Calculated properties

Mo3ReS8 (Imm2, no. 44), -0.5% isotropic strain within the (010) plane / GFN1-xTB (tight binding) (remark: doubtful: it relaxed to a cell whose proportions differ from the given one's by over 8%) / volume per atom 17.6 Å³ per atom
Ta$_{2}$W$_{2}$CN$_{3}$ (#44), +1.2% uniaxial strain along [100] / r2SCAN / volume per atom 10.7 Å³ per atom
theta-Al$_{2}$Cu (#140) / LDA / volume per atom 14.1 Å³ per atom [expt.: volume = 14.96 Å³/atom (diffraction)]
PtCuAl (#74) / PET-OMat-S (machine-learned potential) / volume per atom 14.9 Å³ per atom
ilmenite-type LiTaO$_{3}$ / revTPSS / volume per atom 11.3 Å³ per atom [expt.: LiTaO3 (R3c): volume = 10.57 Å³/atom (293 K, diffraction)]
B2 RuGa / RPBE / volume per atom 14.3 Å³ per atom [expt.: volume = 13.64 Å³/atom (diffraction)]
SbAlPAs (P3m1) / PET-OMat-S (machine-learned potential) / volume per atom 28.4 Å³ per atom
rock-salt NbC (#225) / PBE / volume per atom 11.4 Å³ per atom [expt.: volume = 11.16 Å³/atom (diffraction)]
NaRuO2 (R-3m), -3% uniaxial strain along [0001] / PBE / volume per atom 11.0 Å³ per atom [expt.: unstrained NaRuO2 (R-3m): volume = 10.84 Å³/atom (diffraction)]
ordered Ge$_{0.75}$Si$_{0.25}$ (#164), +2% biaxial strain in the (11-20) plane / Tersoff (force field) / volume per atom 22.6 Å³ per atom
Ti4C3 (R3m), +2% uniaxial strain along [0001] / MACE-MPA-0 (machine-learned potential) / volume per atom 11.9 Å³ per atom
YSc$_{2}$In$_{2}$N$_{5}$ (#44), -0.5% uniaxial strain along [100] / PBE / volume per atom 12.8 Å³ per atom
PdNi (#166) / LDA / volume per atom 12.3 Å³ per atom
WO$_{3}$ (#113) / r²SCAN+rVV10 / volume per atom 13.9 Å³ per atom [expt.: WO3 (P21/c): volume = 13.24 Å³/atom (diffraction)]
SrTiGeO5 (P21/c), +2.4% biaxial strain in the (001) plane / rigid-ion Morse (force field) (remark: doubtful) / volume per atom 13.5 Å³ per atom [expt.: unstrained SrTiGeO5 (P21/c): volume = 12.75 Å³/atom (diffraction)]
cubic SrTiO3 (Pm-3m) / PET-MAD-S 1.6 (machine-learned potential) / volume per atom 11.9 Å³ per atom [expt.: volume = 11.91 Å³/atom (diffraction)]